Calculated properties

Na3Ba3As2Bi (P-62m, No. 189), at a pressure of 3 GPa
functional: evGW0@r2SCAN
calculated electronic band gap: 1.51 eV

Cr5W2 (I4/mmm, No. 139), at the lattice parameters of Nb5W2
functional: r2SCAN meta-GGA
density of states N(E) averaged over approximately EF ± 0.2 eV: 0.884 states/eV per atom

BaMgLa2O5 (Immm, No. 71)
functional: DFT (PBEsol)
V/N: 15.2 Å³ per atom

Ti5WFe4 (P4/mmm, No. 123), at a pressure of 4 GPa
functional: sX-LDA
density of states N(E) averaged over approximately EF ± 0.2 eV: 0.364 states/eV per atom

CdSnZn2Te4 (I-4, No. 82), +1.5% biaxial strain parallel to (001), zero out-of-plane strain
functional: HSE06 hybrid DFT
calculated minimum direct energy gap: 1.945 eV
total energy per atom referenced to zero strain: 3.571 meV/atom
average in-plane stress (tensile positive): 1.211 GPa

TaPtSi (Pnma, No. 62)
functional: r2SCAN meta-GGA
V/N: 15.1 Å³ per atom

V2WMn2 (R-3m)
functional: DFT (PBEsol)
density of states N(E) averaged over approximately EF ± 0.2 eV: 0.969 states/eV per atom
shear modulus (VRH average): 115.1 GPa
polycrystalline Young's modulus (Hill): 301.5 GPa
elastic modulus C11: 409.6 GPa
elastic modulus C12: 177.1 GPa
elastic modulus C13: 200.1 GPa

AuZrP2 (P4/nmm, No. 129)
functional: AM05
V/N: 16.4 Å³ per atom

HgZn2Te3 (Imm2, No. 44)
functional: HSE06 hybrid DFT
calculated minimum direct energy gap: 1.437 eV

Pt2Pd3Cu (P4/mmm)
functional: PET-OMat-S (machine-learned potential)
lowest optical-branch frequency at the BZ center (negative for an imaginary mode): 58.54 cm^-1

C16H10HgN4O2 (P-1, No. 2), at a pressure of 4 GPa
functional: HSE06+D3(BJ)
calculated minimum direct energy gap: 2.235 eV

21H-SiC (P3m1), -2% biaxial strain in the (0001) plane
functional: r2SCAN+D3(BJ)
total energy per atom referenced to zero strain: 16.95 meV/atom
average in-plane stress (tensile positive): -13.79 GPa

Mo2Si3 (P-4c2, No. 116)
functional: r2SCAN meta-GGA
density of states N(E) averaged over approximately EF ± 0.4 eV: 0.545 states/eV per atom

B6As5Sb (Pm, No. 6)
functional: DFT (PBEsol)
bulk elastic modulus: 133 GPa

SnSi7C2Ge6 (R3m, No. 160)
functional: PET-OMat-S (machine-learned potential)
lowest optical-branch frequency at the BZ center (negative for an imaginary mode): 40.23 cm^-1

CuSn2As3 (Cc, No. 9), shear strain of +3% between the [100] and [010] directions
functional: PET-OMAD-S (machine-learned potential)
total energy per atom referenced to zero strain: 1.819 meV/atom
tangential stress: 0.778 GPa

Gd2CuO4 (I4/mmm), at 2 GPa
functional: HSE06 hybrid DFT
remark: doubtful: a missing or small moment may come from starting with too little spin, or none
calculated electronic band gap: 0.00 eV
expt.: Gd2CuO4 (I4/mmm) at ambient pressure: band gap 1.41 eV (powder, diffuse reflectance)

Mg3Cd3S4Se2 (P3m1), -3% biaxial strain in the (0001) plane
functional: PET-OMat-S (machine-learned potential)
V/N: 25.0 Å³ per atom

NaLi2InF6 (R3)
functional: G0W0+BSE
electron–hole binding energy of the lowest direct excitonic state: 2.236 eV
energy of the lowest optically active exciton: 7.361 eV
refractive index at λ = 589 nm from the Bethe–Salpeter equation: 1.417

LaAu4Pb3 (P4/mmm, No. 123)
functional: TM
calculated electronic band gap: 0.00 eV

beta-Y2NCl3, -1.2% [010] uniaxial strain
functional: PET-OMAD-S (machine-learned potential)
total energy per atom referenced to zero strain: 0.839 meV/atom
σ (uniaxial, tension positive): -1.020 GPa

Cs2MnF5 (P4/mmm, No. 123), +1.5% biaxial strain parallel to (001), zero out-of-plane strain
functional: DFT (PBEsol)
remark: not the ground state
calculated electronic band gap: 0.20 eV

MoRu4Al3 (P4/mmm)
functional: r2SCAN meta-GGA
elastic modulus C33: 426.1 GPa
elastic modulus C44: 114.1 GPa
Poisson's ratio (Voigt–Reuss–Hill average): 0.281
isotropic aggregate VP: 6.822 km/s
shear sound speed (polycrystalline): 3.764 km/s
θD^el: 522.7 K

Sc5PSe4 (I4/m), at 8 GPa
functional: SCAN
calculated electronic band gap: 0.00 eV

Pd2Ni (P-3m1, No. 164)
functional: DFT (PBEsol)
lowest optical-branch frequency at the BZ center (negative for an imaginary mode): 87.07 cm^-1
reflectivity R(λ = 589 nm): 71.69 %
refractive index at a wavelength of 589 nm: 2.067
optical constant k at λ = 589 nm: 4.450
refractive index at a wavelength of 193 nm: 0.914
optical constant k at λ = 193 nm: 1.629

HgZnSSe (R3m), +3% biaxial strain in the (0001) plane
functional: Stillinger-Weber (force field)
V/N: 24.6 Å³ per atom

Al4CO4 (Cmc2_1, No. 36), shear strain of +4.5% between the [010] and [100] directions
functional: HSE06 hybrid DFT
average nearest-neighbour interatomic distance: 1.798 angstrom
shortest Al–neighbor distance in the first coordination shell: 1.749 angstrom
maximum first-shell bond length around aluminum: 1.955 angstrom

VSi2 (I4/mmm), on the lattice of VGe2
functional: PET-OMat-S (machine-learned potential)
shear modulus (VRH average): 84.98 GPa
polycrystalline Young's modulus (Hill): 202.3 GPa
elastic modulus C11: 164.6 GPa
elastic modulus C12: 101.3 GPa
elastic modulus C13: 55.04 GPa
elastic modulus C33: 228.7 GPa
expt.: unstrained VSi2 (P6222): shear modulus 147.9 GPa (single crystal, Hill average of measured single-crystal elastic constants), Young's modulus 331 GPa

MgFe3O4 (Pm-3m, No. 221), two-up, one-down spin sequence
functional: PBEsol+SOC
net spin moment: 0.50 μB/atom

SrRhBr6 (R-3m, No. 166)
functional: r2SCAN meta-GGA
density of states N(E) averaged over approximately EF ± 0.2 eV: 0.722 states/eV per atom
spin polarisation near the Fermi level: -92.16 %
largest on-site spin moment: 0.513 μB

PbMg2As2O8 (R-3, No. 148)
functional: DFT (PBEsol)
V/N: 12.2 Å³ per atom

TePCl (P3m1, No. 156), at the lattice parameters of TeAsCl
functional: DD-PBE0
calculated minimum direct energy gap: 1.299 eV